Computed values

1. Au3Sb(NO2)4(NO3)16 [P-1]: HSE06+D3 V/N 13 Å³/atom
2. Al$_{2}$CoY [Cmcm, orthorhombic]: DFT (r2SCAN) V/N 18 Å³/atom
3. beta-GaNi: DFT (r2SCAN) V/N 12 Å³/atom [measured: volume = 12.02 Å³/atom (diffraction)]
4. TmCo6Si4 [P-6m2]: DFT (r2SCAN) V/N 12 Å³/atom
5. Ag$_{2}$GeS$_{2}$Te [Cc, monoclinic]: r²SCAN+rVV10 V/N 23 Å³/atom
6. LaZrRh [P4/nmm]: r²SCAN+rVV10 V/N 24 Å³/atom
7. Bi$_{2}$SSe$_{2}$ [Pnma, orthorhombic]: HSE06+D3 V/N 25 Å³/atom
8. Zr20Ru4Sb8H [P1], no spin: DFT (r2SCAN) V/N 21 Å³/atom
9. MnFeGe [P-3m1]: DFT (r2SCAN) V/N 13 Å³/atom
10. AsLiMoO$_{6}$ [Pna2$_{1}$, orthorhombic]: DFT (r2SCAN) V/N 11 Å³/atom [measured: volume = 11.39 Å³/atom (diffraction)]
11. HfO$_{40}$Pd$_{8}$Se$_{15}$ [P1, triclinic]: r²SCAN+rVV10 V/N 14 Å³/atom
12. PtGe2Si21O48 [C2]: DFT (r2SCAN) V/N 13 Å³/atom
13. O$_{16}$PtZr$_{7}$ [P1, triclinic]: DFT (r2SCAN) V/N 11 Å³/atom
14. Sr3MgTa2O9 [P-3m1]: hybrid DFT (HSE06) V/N 13 Å³/atom
15. AlCuMg$_{14}$O$_{16}$ [Pmmm, orthorhombic]: DFT (r2SCAN) V/N 9 Å³/atom
16. VCo2Ni [R-3m]: DFT (r2SCAN) V/N 11 Å³/atom